## Sm4Pt3Zn (space group Pmm2)
DFT-r2SCAN results
volume: 23.6 Å³/atom

## NaSbF6 (space group Fm-3m)
AFQMC on the volume (with the RPA's size correction) results
B_AFQMC: 31 GPa
V_0 (AFQMC): 17.72 Å³/atom
relative change in cell volume on going from DFT to auxiliary-field QMC: -1.4 %
expt.: volume = 17.13 Å³/atom (diffraction)

## sodium iron aluminum hydride (NaFeAlH6) (space group F-43m), (111)-oriented surface, without spin polarization
DFT-r2SCAN results
surface energy γ: 0.14 J/m²

## τ-MnAl (space group P4/mmm), (101)-oriented surface
DFT-r2SCAN results
vacuum work function: 4.66 eV

## Ba2AgInO4 (space group P4/mmm)
AFQMC on cohesion (against r²SCAN) results
AFQMC correction to the cohesive energy: -0.08 eV atom⁻¹

## TiS2 (space group P-3m1)
the RPA on formation and cohesion (on r²SCAN's orbitals) results
remark: from hcp Ti
energy of formation from the elements within the RPA: -1.40 eV atom⁻¹
expt.: formation enthalpy = -426.9 kJ/mol, or -1.475 eV/atom (powder, combustion calorimetry)

## calcium magnesium phosphide (CaMg2P2) (space group P-3m1), (01-12)-oriented surface
r²SCAN+rVV10 results
surface energy γ: 1.01 J/m²

## ErCoB (space group Pnma)
DFT-r2SCAN results
G-modulus: 53 GPa
modulus of elasticity: 137 GPa